Crystal, Space group, System, Theory, Result, expt.
KMgH3, Pm-3m, -, DD-RSH-CAM, theoretical lowest direct band-to-band transition energy minus band gap in DD-RSH-CAM 2.39 eV, -
Ag2CdSe4Sn, Pmn2_1, -, r²SCAN+rVV10, total magnetic moment per atom 0.00 μB/atom, -
CN2Zn, I-42d, -, DFT-PBE, mean atomic volume 13.7 Å³ per atom, "volume 13.16 Å³/atom (293 K, diffraction)"
antifluorite Ca2Si, -, -, HSE06+D3, ΔHf -0.52 eV/atom, "Ca2Si (Pnma): formation enthalpy -168 kJ/mol (powder, 298 K, Knudsen effusion mass spectrometry and microbalance)"
F3KPd, Pm-3m, -, hybrid DFT (HSE06), theoretical energy gap 3.60 eV, -
NiFeO(AsO4), C2/c, -, r²SCAN+U, maximum altermagnetic splitting ΔE_max 0.45 eV; average altermagnetic spin splitting 0.101 eV; energy by which the lowest altermagnetic ordering is favored over its best non-AM competitor 11.8 meV per magnetic atom, -
Fe2P-type GePt2, P-62m, no spin, DFT (r2SCAN), ΔHf -0.36 eV/atom, -
B2CaF8, P2_1, -, DD-r²SCANH, difference between the lowest direct and fundamental band gaps (E_dir − Eg) in DD-r2SCANH 0.02 eV, -
Ag2F4Ni, I4/mmm, -, r²SCAN+rVV10, mean atomic volume 13.1 Å³ per atom, -
Ba2Gd5H12, I4/mmm, -, DFT (r2SCAN), total magnetic moment per atom 1.17 μB/atom, -
I2O12Pd3, C2, -, r²SCAN+rVV10, ΔHf -0.31 eV/atom, -
CoK2S2, Ibam, -, hybrid DFT (HSE06), theoretical minimum direct band gap 3.70 eV, -
K2NaO6Os, Fmm2, -, hybrid DFT (HSE06), mean atomic volume 14.9 Å³ per atom, -
CoS, F-43m, -, r²SCANh, maximum magnetic moment on an individual atom 2.40 μ_B; magnetic polarization J 0.00 T; E(lowest non-FM order) − E(FM) -141 meV per magnetic atom, -
B4Cr4HNi, Imm2, -, DFT (r2SCAN), ΔHf -0.30 eV/atom, -
NiCoMn2Te4, P1, -, DFT (r2SCAN), mean atomic volume 28.2 Å³ per atom, -
IrOsVZn, F-43m, -, DFT-PBE, mean atomic volume 13.8 Å³ per atom, -
ClF2Rb, P4/mmm, -, r²SCAN+rVV10, D_calc 3.10 g/cc; decomposition energy (negative if stable) 10 meV/atom; cohesion energy 2.82 eV/atom, -
Ca2S5Y2, P4/m, -, r²SCAN+rVV10, mean atomic volume 24.2 Å³ per atom, -
Fe4V3O13, Cm, -, r²SCAN+U, ΔHf -1.92 eV/atom, -
Co2Ga3Nb3Ni4, P-3m1, -, DFT-PBE, total magnetic moment per atom 0.18 μB/atom, -
alpha-MnTe, P63/mmc, -, r²SCAN+rVV10, total magnetic moment per atom 0.00 μB/atom, -
ordered Rb1.5Na0.5WO4, P-3m1, -, DFT (r2SCAN), mean atomic volume 18.5 Å³ per atom, -
BCSc, P-6m2, -, DFT (r2SCAN), shear elastic modulus 225 GPa; E-modulus 510 GPa, -
Cl4NaTl3, Pm-3m, -, a fit to the RPA's screening (on r²SCAN's bands), inverse screening length μ 1.14 Å⁻¹, -
IrZr2, Pnma, -, DFT (r2SCAN), total magnetic moment per atom 0.00 μB/atom, -
C2NV4, C2/c, -, DFT (r2SCAN), ΔHf -0.81 eV/atom, -
GaGePt2U, Cmme, -, DFT (r2SCAN), D_calc 13.61 g/cc; decomposition energy (negative if stable) 13 meV/atom; cohesion energy 5.50 eV/atom; electronic density of states at the Fermi level N(EF) 0.69 per eV per atom, -
Cr2O3, R-3c, -, G₀W₀@HSE06, minimum spin-conserving direct band gap (HSE06+G0W0) 4.95 eV; energy separation between spin-up and spin-down conduction band minima from one-shot GW on HSE06 0.00 eV; Eg (G0W0/HSE06) 4.89 eV; splitting between majority- and minority-spin valence band edges in HSE06-based G0W0 0.00 eV, band gap 3.3 eV (mostly optical)
F6K2Pt, P-3m1, -, DFT-PBE, total magnetic moment per atom 0.00 μB/atom, -
CoFeO4V, Imma, -, r²SCAN+U, D_calc 5.15 g/cc; decomposition energy (negative if stable) 9 meV/atom, -
AlBiPoTe4, I-4, -, r²SCAN+rVV10, ΔHf -0.21 eV/atom, -